1. Lu2Co3Al(11-23) surface (space group R-3m, #166): r2SCAN surface formation energy 1.72 J m⁻²
2. Co19Si8B4(11-1) surface (space group C2, #5): r2SCAN surface formation energy 2.42 J m⁻²
3. Mg2Ge3O8 (space group C2/m, #12): r2SCAN compression modulus 162 GPa
4. ZnMn3O7 (space group R-3, #148): r2SCAN modulus of elasticity in shear 51 GPa, Young's modulus (Y) 134 GPa
5. Ba4InI3(110) surface (space group P2/c, #13): r²SCAN+rVV10 surface formation energy 0.38 J m⁻²
6. PbZr4S8 (space group R-3m, #166): r2SCAN density 4.21 g/cm^3, energy above the convex hull of competing phases 23 meV per atom, E_coh 5.42 eV per atom, DOS at the Fermi level 0.41 per eV per atom
7. Mg5CdS6 (space group C2/m, #12): r²SCAN+rVV10 ΔE_f -1.53 eV per atom
8. Zr2GaSi (space group Amm2, #38): r2SCAN compression modulus 135 GPa
9. 4H-niobium(IV) selenide (space group P-6m2, #187): r²SCAN+rVV10 theoretical energy band gap 0.00 eV [lab value: band gap = 0 eV (a metal, no gap)]
10. LaAu4Ge2 (space group Cmmm), (010) surface: r2SCAN adsorption energy of intact NH3 (r²SCAN) -0.85 eV
11. Mn6Co5Ge (space group Cmmm, #65): r2SCAN average energy of a set of vacancies 1.55 eV
12. platinum monoboride(10-17) surface (space group R-3m, #166): r2SCAN electron work function 4.22 eV
13. γ-Ni31Si12, H_i center: r2SCAN binding energy E_b of one inserted H atom -0.32 eV, ΔV on adding one H atom 3.4 Å3, change in the cell's net magnetic moment due to a single hydrogen interstitial 0.00 μB
14. AgBSe2 (space group I-42d), (110) surface: r2SCAN valence band maximum below the vacuum level 5.57 eV
15. cubic Laves phase YRh2: r2SCAN net spin moment 0.00 μ_B/atom
16. Ti7Nb(CO3)16 (space group P-1): r2SCAN ΔE_f -1.95 eV per atom
17. ZnC4N2H14Br4 (space group P21/c, #14): r²SCAN+D4 mean atomic volume 11.3 A^3/atom
18. CsAsBr4 (space group C2/m), neutral Br vacancy: r²SCAN+rVV10 M_tot(with vacancy) − M_tot(pristine) 1 μB
19. La5Ni2Al3 (space group Cmcm, #63): r2SCAN modulus of elasticity in shear 21 GPa, Young's modulus (Y) 55 GPa
20. Ni2CrS4(001) surface (space group Imma, #74): r2SCAN electron work function 5.53 eV
21. ZnSnSbAs (space group Cc, #9), Se_As center: a hydrogen-like model (on r²SCAN+rVV10's band mass) (remark: a hydrogen-like estimate) HSE06 energy separation between the deepest defect level and the nearest band edge 0.00 eV, selenium donor binding energy below the conduction band edge with the HSE06 hybrid functional 0.00 eV
22. NaFeAs2O7 (space group P21/c): HSE06 site magnetic moment (max.) 4.07 μB, volume magnetization μ_0M 0.00 T, FM stabilisation energy against the most favourable competing order -14 meV per magnetic atom
23. Sc3TiO (space group Pm-3m, #221), no spin: r²SCAN+rVV10 ΔE_f -1.17 eV per atom
24. RbCuF4 (space group I4/mcm, #140): r²SCAN+U theoretical energy band gap 2.39 eV
25. palladium phosphide sulfide (space group Pbcn, #60): the study of doping limits (r²SCAN+rVV10, against HSE06's band edges) n-type pinning energy below the CBM -0.54 eV, p-type Fermi-level pinning energy above the valence-band maximum -0.16 eV
26. ordered ZrSe1.5S1.5 (space group Pm, #6): the single-layer tool (HSE06, on r²SCAN+D4's structure) E_g (HSE06, freestanding monolayer) 1.36 eV
27. NaInSe2 (space group I-42d, #122): r²SCAN+rVV10 compression modulus 25 GPa
28. Tb2Te3 (space group Fddd): r²SCAN+rVV10 density 6.70 g/cm^3, energy above the convex hull of competing phases -58 meV per atom
29. LiNbO3-type zinc metatitanate: G0W0 from r²SCAN onset of fast impact ionization (II) by conduction electrons in one-shot GW 7.6 eV, G0W0 electron lifetime at 15 eV above the CBM 0.89 fs, theoretical G₀W₀ QP energy gap taken as input to the ionization rates 4.88 eV [lab value: ZnTiO3 (R-3): band gap = 3.1 eV]
30. YCr(BO3)2 (space group R-3, #148): r²SCAN+U theoretical smallest valence-to-conduction band separation at the same k-point 3.51 eV
31. Li2Y2B2TeO10 (space group P21/c, #14): G0W0 with spin-orbit coupling theoretical energy band gap 6.38 eV
32. Ca24FeRu5O36 (space group P-3, #147): r2SCAN (remark: the magnetic order is undecided) site magnetic moment (max.) 3.86 μB, volume magnetization μ_0M 0.00 T, magnitude of the spin polarisation P at the Fermi energy 0.00 %, FM stabilisation energy against the most favourable competing order -7 meV per magnetic atom